crystal  space group  method  result  measured
orthorhombic silver(I) selenide  Pnma, orthorhombic  HSE06  calculated minimum direct band gap 0.32 eV  Ag2Se (orthorhombic, P212121): band gap 0.15 eV
tetragonal AgGa2AsSe2  I-4m2, tetragonal  HSE06  calculated minimum direct band gap 0.84 eV; density ρ 5.44 g cm⁻³; energy above the convex hull of competing phases 23 meV/atom  -
Ca3Ga2Si3O12  Ia-3d  r2SCAN  calculated minimum direct band gap 5.29 eV  -
alpha-CaAlF5  C2/c  HSE06  calculated minimum direct band gap 9.71 eV  -
Na6MgCl8  Fm-3m  HSE06  calculated minimum direct band gap 6.66 eV  -
BeAl2SiN4  I-42m  HSE06  calculated minimum direct band gap 4.69 eV; density ρ 3.26 g cm⁻³; energy above the convex hull of competing phases 53 meV/atom  -
monoclinic Cu2NiO2  C2/c, monoclinic  r2SCAN  calculated minimum direct band gap 0.51 eV  -
monoclinic Ca2BiScO6  P2_1/c, monoclinic  HSE06  calculated minimum direct band gap 3.88 eV; calculated fundamental gap including spin–orbit effects 3.76 eV  -
tetragonal Al2BiP  I-42d, tetragonal  HSE06+D3  calculated minimum direct band gap 1.41 eV; calculated fundamental gap including spin–orbit effects 1.12 eV; density ρ 4.99 g cm⁻³; energy above the convex hull of competing phases 83 meV/atom  -
Os2Ge3  Pbcn  HSE06  calculated minimum direct band gap 1.28 eV; calculated fundamental gap including spin–orbit effects 1.18 eV  -
trigonal Ca2SBr2  P-3m1, trigonal  HSE06+D3  calculated minimum direct band gap 5.25 eV; calculated fundamental gap including spin–orbit effects 4.34 eV; density ρ 3.33 g cm⁻³; energy above the convex hull of competing phases 14 meV/atom  -
Ge(OH)Cl  C2/m  r2SCAN+rVV10  calculated minimum direct band gap 3.28 eV  -
monoclinic LaBi3Te6  P2_1/m, monoclinic  HSE06  calculated minimum direct band gap 1.13 eV  -
Mg2ZnTe3  Cc  HSE06  calculated minimum direct band gap 2.87 eV  -
cubic rubidium calcium fluoride  -  HSE06  calculated minimum direct band gap 8.82 eV  band gap 10.8 eV (perovskite, impurity luminescence excitation spectrum)
tetragonal Ga4GeSb2Te  I-42m, tetragonal  HSE06  calculated minimum direct band gap 0.91 eV  -
orthorhombic CsCeSiSe4  P2_12_12_1, orthorhombic  HSE06  calculated minimum direct band gap 3.23 eV  -
tetragonal MgGa2Te4  I-4, tetragonal  HSE06  calculated minimum direct band gap 2.43 eV  -
trigonal BiCuTe2  P3m1, trigonal  HSE06  calculated minimum direct band gap 1.06 eV  -
monoclinic La3YSc4O12  Pm, monoclinic  HSE06  calculated minimum direct band gap 5.92 eV; calculated fundamental gap including spin–orbit effects 5.91 eV  -
trigonal Cs2TcF6  P-3m1, trigonal  HSE06  calculated minimum direct band gap 4.50 eV  -
KNaGdNbO5  P4/nmm  HSE06  calculated minimum direct band gap 4.73 eV; calculated fundamental gap including spin–orbit effects 4.72 eV  -
monoclinic Sr3CaHf4O12  Pm, monoclinic  PBE0  calculated minimum direct band gap 6.66 eV; calculated fundamental gap including spin–orbit effects 6.57 eV; density ρ 7.47 g cm⁻³; energy above the convex hull of competing phases 7 meV/atom  -
wolframite-type MgWO4  P2/c  HSE06  calculated minimum direct band gap 4.95 eV  band gap 4.06 eV (wolframite, monoclinic)
monoclinic Sn2MoO6  P2_1/c, monoclinic  HSE06  calculated minimum direct band gap 1.88 eV; density ρ 6.70 g cm⁻³  -
tetragonal BST50  I4mm, tetragonal  HSE06  calculated minimum direct band gap 3.38 eV; calculated fundamental gap including spin–orbit effects 3.38 eV; density ρ 5.59 g cm⁻³; energy above the convex hull of competing phases 9 meV/atom  Ba0.5Sr0.5TiO3 (alloy, Pm-3m): optical gap 3.2 eV (film, spin-coated at 8000 rpm on Si, annealed at 850 C, Tauc plot from reflectance); BaSrTi2O6 (alloy, Pm-3m): smallest direct gap 3.96 eV (film, optical transmittance)
hexagonal Ba4Ta2O9  P6_3/m, hexagonal  r2SCANh  calculated minimum direct band gap 5.43 eV; calculated fundamental gap including spin–orbit effects 5.42 eV; density ρ 6.62 g cm⁻³; energy above the convex hull of competing phases -16 meV/atom  -
tetragonal Ag2HgGeSe4  I-42m, tetragonal  HSE06  calculated minimum direct band gap 0.49 eV; calculated fundamental gap including spin–orbit effects 0.40 eV  -
tetragonal Cd3BeTe4  I-42m, tetragonal  r2SCAN0  calculated minimum direct band gap 2.96 eV; calculated fundamental gap including spin–orbit effects 2.66 eV; density ρ 5.71 g cm⁻³; energy above the convex hull of competing phases 23 meV/atom  -
trigonal RbAl(SeO4)2  P-3m1, trigonal  HSE06  calculated minimum direct band gap 5.27 eV; calculated fundamental gap including spin–orbit effects 5.24 eV  -
rhombohedral Sb2TeS2  R-3m, rhombohedral  HSE06+D3  calculated minimum direct band gap 1.21 eV; density ρ 5.65 g cm⁻³; energy above the convex hull of competing phases 115 meV/atom  -
tetragonal In4SnSb2Se  I-42m, tetragonal  HSE06  calculated minimum direct band gap 0.20 eV  -